{"compound": "CsMnAs", "space_group": "P4/nmm", "method": "r2SCAN+D3(BJ)", "remark": "not the ground state; doubtful: it relaxed to a cell whose proportions differ from the given one's by over 8%", "electronic density of states near the Fermi level (within about 0.2 eV) [states/eV per atom]": 0.234, "electron spin polarization in an energy window around EF [%]": 18.68, "maximum spin magnetic moment on a single atom [μB]": 4.411, "experimental value": "ordered moment = 4.07 μB (powder, for Mn, 10 K, neutron diffraction)"}
{"compound": "V3B4", "space_group": "Immm", "system": "-1% uniaxial strain along [100]", "method": "DFT-r2SCAN", "electronic density of states near the Fermi level (within about 0.2 eV) [states/eV per atom]": 0.385, "energy difference ΔE with respect to the unstrained lattice [meV per atom]": 1.667, "applied uniaxial stress (σ > 0 for tension) [GPa]": -6.362}
{"compound": "Al3CdLa3Ge2", "space_group": "P-62m, no. 189", "method": "HISS+SOC", "electronic density of states near the Fermi level (within about 0.2 eV) [states/eV per atom]": 0.259}
{"compound": "ZnCuBa2", "space_group": "R3m, no. 160", "system": "pressure: 3 GPa", "method": "rev-vdW-DF2", "electronic density of states near the Fermi level (within about 0.2 eV) [states/eV per atom]": 0.873, "avg. Fermi velocity vF [10⁵ m/s]": 3.690}
{"compound": "alpha-tungsten diphosphide", "system": "-3% (100) biaxial strain", "method": "DFT-PBEsol", "electronic density of states near the Fermi level (within about 0.2 eV) [states/eV per atom]": 0.312, "energy difference ΔE with respect to the unstrained lattice [meV per atom]": 34.60, "average in-plane stress (tensile positive) [GPa]": -13.18}
{"compound": "MoZrSe4", "space_group": "C2/m, no. 12", "method": "DFT (LDA)", "electronic density of states near the Fermi level (within about 0.2 eV) [states/eV per atom]": 0.829, "maximum spin magnetic moment on a single atom [μB]": 0.000}
{"compound": "Ta4Pt", "space_group": "R-3m", "method": "DFT (LDA)", "electronic density of states near the Fermi level (within about 0.2 eV) [states/eV per atom]": 1.013}
{"compound": "B2 InRh", "method": "DFT (LDA)", "remark": "doubtful: the average over energy may be far from the value at the Fermi level itself, and can even change the other way", "electronic density of states near the Fermi level (within about 0.2 eV) [states/eV per atom]": 0.600}
{"compound": "NbMo4Si", "space_group": "Amm2", "system": "+2% uniaxial strain along [001]", "method": "DFT-HSE06", "electronic density of states near the Fermi level (within about 0.2 eV) [states/eV per atom]": 0.641, "energy difference ΔE with respect to the unstrained lattice [meV per atom]": 5.118, "applied uniaxial stress (σ > 0 for tension) [GPa]": 5.289}
{"compound": "Hf2PSe2", "space_group": "R-3m", "method": "r2SCAN+D3(BJ)", "electronic density of states near the Fermi level (within about 0.2 eV) [states/eV per atom]": 0.279}
{"compound": "Ti3Se", "space_group": "R-3c, no. 167", "method": "DFT-PBEsol", "electronic density of states near the Fermi level (within about 0.2 eV) [states/eV per atom]": 1.300, "stiffness matrix element C11 [GPa]": 160.5, "stiffness matrix element C12 [GPa]": 104.7, "stiffness matrix element C13 [GPa]": 89.77, "stiffness matrix element C33 [GPa]": 131.7, "stiffness matrix element C44 [GPa]": 2.71}
{"compound": "AlAgZr2", "space_group": "P4/mmm, no. 123", "method": "DFT-r2SCAN", "electronic density of states near the Fermi level (within about 0.2 eV) [states/eV per atom]": 0.804, "avg. Fermi velocity vF [10⁵ m/s]": 3.606}
{"compound": "Ba2TaSnO6", "space_group": "P4/mmm", "system": "at 12 GPa", "method": "DFT-HSE06", "electronic density of states near the Fermi level (within about 0.2 eV) [states/eV per atom]": 0.218}
{"compound": "W3Ru2C2N3", "space_group": "P-6m2, no. 187", "method": "DFT (LDA)", "electronic density of states near the Fermi level (within about 0.2 eV) [states/eV per atom]": 0.709, "maximum spin magnetic moment on a single atom [μB]": 0.000}
{"compound": "Pt5Rh", "space_group": "C2/m, no. 12", "method": "rVV10", "electronic density of states near the Fermi level (within about 0.2 eV) [states/eV per atom]": 1.861}
{"compound": "TiCu2Na2Te4", "space_group": "C2/m, no. 12", "method": "DFT-PBEsol", "electronic density of states near the Fermi level (within about 0.2 eV) [states/eV per atom]": 0.304, "G_Hill [GPa]": 13.49, "VRH Young's modulus [GPa]": 36.05, "polycrystalline Poisson's ratio ν (Hill average)": 0.337, "longitudinal acoustic velocity (polycrystalline average) [km/s]": 3.109, "polycrystalline shear wave velocity [km/s]": 1.543}